Computed values

Within HSE, GaH6K3 in Fm-3m is found to have an atomic volume of 16 Å^3/atom.
CdZnS2 in Cm was studied in PET-MAD-S 1.6+D3(BJ) (machine-learned potential), where its atomic volume equals 22 Å^3/atom.
Within PET-OMAD-S (machine-learned potential), Au5Cu2 in C2/c is found to have an atomic volume of 16 Å^3/atom.
Cs2I4Mg in I4/mmm was studied in HSE, where its atomic volume equals 47 Å^3/atom.
Within SOGGA, rock-salt lutetium monosulfide is found to have an atomic volume of 19 Å^3/atom. When it is measured, the volume is 18.85 Å³/atom (diffraction).
CrPd3 in Pm-3m was studied in r²SCAN, where its atomic volume equals 15 Å^3/atom.
Hf5Ru4Zn in P4/mmm was studied in r²SCAN, where its atomic volume equals 17 Å^3/atom.
Ca2GeTe3 in Immm was studied in MACE-MPA-0 (machine-learned potential), where its atomic volume equals 31 Å^3/atom.
Co3MnNi6 in P21/m was studied in PET-OMat-S (machine-learned potential), where its atomic volume equals 11 Å^3/atom.
Within MACE-MPA-0 (machine-learned potential), Sb2Sr2Zn in Ibam is found to have an atomic volume of 33 Å^3/atom.
Within rev-vdW-DF2, NiO in I4/mmm (remark: doubtful) is found to have an atomic volume of 9 Å^3/atom. In experiments on NiO (Fm-3m), the volume is 9.11 Å³/atom (diffraction).
CuNi2Sn in Pmmm was studied in r²SCAN+rVV10, where its atomic volume equals 13 Å^3/atom. Experimentally, CuNi2Sn (Fm-3m) has a volume of 13.05 Å³/atom (diffraction).
Within GGA-PBEsol, GeO8Sn3 in Immm is found to have an atomic volume of 12 Å^3/atom.
Cd3O14PbTa4 in R-3m was studied in r²SCAN, where its atomic volume equals 13 Å^3/atom.
Within GGA-PBEsol, P7Pt8Sb5Sr2 in P1 is found to have an atomic volume of 20 Å^3/atom.
CoNb2Si2 in C2/m was studied in GGA-PBEsol, where its atomic volume equals 14 Å^3/atom.